We ran r2SCAN on the (101) surface of Ir2Ga in P4/mmm and found that its E_vac − EF is 4.9 eV.

When the (114) surface of Co3Rh8Ge4 in P4/mmm (slab: large) is calculated with r2SCAN, the N adsorption energy (r2SCAN) is -0.27 eV, the O adsorption energy (r2SCAN) is 0.41 eV and the r2SCAN adsorption energy of N relative to that of O is -0.68 eV.

When orthorhombic Bi2Se3 in Pnma is calculated with r2SCAN+rVV10, the cell volume per atom is 28 Å3/atom. Experimentally, it has a volume of 28.11 Å³/atom (diffraction).

We ran r2SCAN on a (077̄2)-oriented surface of MgTi₆Ru₇ in R3̄ and found that its E_vac − EF is 3.9 eV.

When Mn₁₃V₂O₃₀ in R3̄ is calculated with r2SCAN+U+rVV10 (remark: the magnetic order is undecided), the site magnetic moment (max.) is 3.94 μ_B, the magnetic polarization J is 0.89 T and the energy of the lowest non-ferromagnetic order relative to the ferromagnetic state is 0.0 meV per magnetic atom.

We ran r2SCAN on interstitial hydrogen (Hᵢ) in MgMoN₂ in P6₃/mmc and found that its volume occupied by a single inserted H atom is 4.3 Å^3 and its change in the cell's net magnetic moment due to a single hydrogen interstitial is 0.00 μ_B.

We ran r2SCAN on CsHf₃TiN₅ in P2₁/m and found that its density ρ is 9.78 g/cm^3, its cohesive energy is 6.44 eV atom⁻¹ and its density of states at the Fermi energy is 0.215 per eV per atom.

We ran r2SCAN on Sr₃LaH₉ in Pm3̄m and found that its ΔEf is -0.6 eV atom⁻¹.

When hexagonal Laves phase PrOs₂ is calculated with r2SCAN+rVV10 (remark: 4f moments left out), the net magnetization is 0.0 μ_B/atom. Experimentally, it has a saturation moment per atom of 0.487 μB.

When Ir6ZnAl5 in Cmmm is calculated with r2SCAN, the B0 is 250 GPa.

We ran HSE06 on GeAs₂O₇ in P1̄ and found that its computed smallest valence-to-conduction band separation at the same k-point is 4.77 eV and its computed band-gap energy (incl. SOC) is 4.71 eV.

When the (113) surface of TiGeSi in Fdd2 is calculated with RPBE, the ΔE_H (RPBE) is -0.07 eV.